Computed values

Compound  Space group  Case  Theory  Remark  Result  observed
monoclinic magnesium vanadium oxide (MgVO2)  C2/m  -  r²SCAN  doubtful  harmonic average of the effective mass of holes over crystal directions 2.964 m_0  -
tetragonal Hf2VIn intermetallic  P4/mmm  -  MACE-MPA-0 (machine-learned potential)  -  bulk modulus B0 115 GPa  -
cubic titanium indium oxide (Ti6In2O)  Fm-3m  -  HSE  doubtful: it includes the strain energy of another functional's geometry  heat of formation -0.77 eV per atom  -
cubic BaFeO3  -  +1.2% [001] uniaxial strain  MACE-MPA-0 (machine-learned potential)  -  cell volume per atom 13.1 Å³/atom  unstrained BaFeO3 (R3m): volume 13.08 Å³/atom (293 K, diffraction)